CsCl-type caesium hydride / PBE / lattice constant a 3.848 Å / density 3.902 g/cm³ / mean distance to the nearest neighbour 3.333 Å / shortest distance between two atoms 3.333 Å [expt.: a = 3.82 Å (powder, 100 K); CsH (Fm-3m): density 3.4 g/cm³ (298 K)]
cubic perovskite strontium zirconium trioxide, nitrogen substitutional on oxygen (N(O)), 8.33% N doping / PBE / lattice constant a 4.186 Å / mean distance from the doped site to its 2 nearest neighbours 2.098 Å / change in volume per atom 0.932 %
Ga3In2Sb5 [R3m], neutral gallium-on-antimony antisite defect (Ga(Sb)) (site 1 of 5), 30-atom simulation cell / RPBE+D3 / density of states within about 0.4 eV of the Fermi level 0.181 states/eV per atom
VNiSi [F-43m], (110) surface plane, 7.8 Å thin film / PBE / work function 4.77 eV